First-principles data

At the optPBE-vdW level, orthorhombic ordered In0.8Ga0.2As0.2Sb0.8 (Imm2, No. 44) shows a volume of 34.2 Å³/atom. According to BEEF-vdW, tetragonal ordered InP0.6Sb0.4 (I-4m2, No. 119) has a volume of 30.7 Å³/atom. According to DFT (PBEsol), tetragonal SnZn2O4 (I41/amd, No. 141) (at a pressure of 9 GPa) has a volume of 10.1 Å³/atom. At the SevenNet-l3i5 (machine-learned potential) level, hexagonal Ag3Pt2Sr (P6/mmm, No. 191) shows a volume of 21.0 Å³/atom. At the DFT-LDA level, tetragonal Au2YSi2 (I4/mmm, No. 139) shows a volume of 17.7 Å³/atom. At the DFT (PBEsol) level, tetragonal ordered MgS0.5Te0.5 (I-42d, No. 122) (at a pressure of 1 GPa) shows a volume of 26.8 Å³/atom. According to r2SCAN+rVV10, tetragonal Fe3Ta2Sc (P4/mmm, No. 123) has a volume of 14.4 Å³/atom. Measurements on GaLaO3 (R-3c) at ambient pressure find a volume of 11.91 Å³/atom (diffraction). At the PET-OMat-S (machine-learned potential) level, rhombohedral perovskite GaLaO3 (at a pressure of 10 GPa) shows a volume of 11.5 Å³/atom. At the HISS level, orthorhombic InKSe (Cmcm, No. 63) shows a volume of 31.3 Å³/atom. At the PET-OMat-S (machine-learned potential) level, Cs2CaMnBr6 (P-3m1) shows a volume of 37.7 Å³/atom. According to MACE-MPA-0 (machine-learned potential), monoclinic Y3MgCa2Te3Se3 (Cm, No. 8) has a volume of 27.0 Å³/atom. According to PET-OMAD-S (machine-learned potential), monoclinic Sn3Si5GeC3 (Cm, No. 8) (+1.5% (001) biaxial strain) has a volume of 18.5 Å³/atom.